Calculated properties

Compound	Symmetry	System	Functional	Result	expt.
Ru2SiP	#26	-	r2SCAN	modulus of rigidity 129 GPa; elastic modulus 325 GPa	-
cubic Cs3Sb	-	-	r²SCAN+rVV10	B_0 13 GPa	-
Th3Pt3Sb4	#220	-	PBE	magnetization M 0.00 Bohr magnetons per atom	-
MnRhBi	#216	-	r2SCAN	ΔH_f -0.20 eV/atom	-
La4Co4O11	#6	-	r2SCAN	largest altermagnetic band splitting 0.10 eV; mean altermagnetic spin-splitting energy ⟨ΔE⟩ 0.011 eV; E(lowest non-altermagnetic order) − E(lowest altermagnetic order) 10.2 meV per magnetic atom	-
Ba2BiAt	#166	-	r2SCAN	crystallographic density D_x 5.88 g/cm^3; energy relative to the most stable decomposition products -37 meV per atom	-
RbF3	R-3m	-	r2SCAN	high-frequency dielectric constant ε_∞ (r2SCAN) 1.98	-
CsCr3O8	#12	-	r2SCAN	ΔH_f -2.08 eV/atom	-
cubic elpasolite Rb2KCrF6	-	-	PBE	ΔH_f -2.82 eV/atom	-
ScNbO4	#14	-	r2SCAN	ΔH_f -3.32 eV/atom	-
NaF	#194	-	PBE	volume 15.7 Å3/atom	NaF (Fm-3m): volume 12.49 Å³/atom (341 K, diffraction)
NaLiSe	P4/nmm	-	r2SCAN	ΔH_f -1.36 eV/atom	-
TlAl(SO4)2	#166	-	r2SCAN	magnetization M 0.00 Bohr magnetons per atom	-
IrPS	Pca21	gap: HSE06, wavelength: 589, thickness: 500	r²SCAN+rVV10 with independent particles and HSE06's gap	ε_∞ (IPA) 11.76	-
Sc2MnFeNi8	#115	-	r2SCAN	computed energy band gap 0.00 eV	-
L10 NiPt	#123	-	PBE	ΔH_f -0.10 eV/atom	Pt0.5Ni0.5 (alloy, Fm-3m): formation enthalpy -9.264 kJ/mol (298 K, solid solution, from solid Pt and Ni)
SrAgBi	#194	-	r2SCAN	crystallographic density D_x 7.40 g/cm^3; cohesion energy 3.04 eV/atom; electronic density of states at the Fermi level N(E_F) 0.008 per eV per atom	-
Na2GeOsO6	#14	-	r2SCAN	volume 10.2 Å3/atom	-
GeIr2Se4	C2/m	-	r2SCAN	magnetization M 0.00 Bohr magnetons per atom	-
Ca2YN2	#164	-	r2SCAN	ΔH_f -1.18 eV/atom	-
CsCl4	#221	-	r2SCAN	volume 28.5 Å3/atom	-
Ti2TaTe6	#162	-	r²SCAN+rVV10	computed energy band gap 0.00 eV	-
β-TeO3	-	-	r²SCANh	volume 11.4 Å3/atom	volume 11.35 Å³/atom (diffraction)
K2Te3	#62	species: H2O, start: crystal	r²SCAN+rVV10	energy release (−ΔE) on reactive uptake of H2O 0.71 eV per molecule; first-step H2O uptake by mass 0.0 %	-
Si4BiAs5	Cm	-	r²SCAN+rVV10	magnetization M 0.00 Bohr magnetons per atom	-
Li7Pt	#187	-	r2SCAN	magnetization M 0.00 Bohr magnetons per atom	-
CsClO4	#160	-	HSE06	computed lowest direct bandgap 7.37 eV; crystallographic density D_x 3.18 g/cm^3; energy relative to the most stable decomposition products 99 meV per atom	CsClO4 (orthorhombic, Pnma): density 3.327 g/cm³ (277 K)
cubic K2LiAlF6	Fm-3m	-	r²SCAN, quasi-harmonic to first order	average linear CTE at room temperature (r2SCAN) 32.1 ppm/K; thermodynamic Gruneisen parameter γ_th at room temperature from the r2SCAN meta-GGA 1.79	-
Co3Cl	#139	-	PBE	site magnetic moment (max.) 1.87 μB; volume magnetization μ_0M 0.93 T; modulus of the electron spin polarization P(E_F) 73 %; magnetic energy difference ΔE = E_other − E_FM (lowest-energy other order) 0.0 meV per magnetic atom	-
SrAu2	#227	-	r2SCAN	modulus of rigidity 5 GPa; elastic modulus 14 GPa	-
NaCd3SeI5	#8	-	HSE06	computed lowest direct bandgap 2.94 eV; crystallographic density D_x 4.26 g/cm^3; energy relative to the most stable decomposition products 39 meV per atom	-
rhombohedral KNbO3	#160	-	r2SCAN	ΔH_f -2.79 eV/atom	KNbO3 (orthorhombic perovskite, Amm2): formation enthalpy -1336 kJ/mol (powder, 298 K, oxide melt solution calorimetry with thermochemical cycle)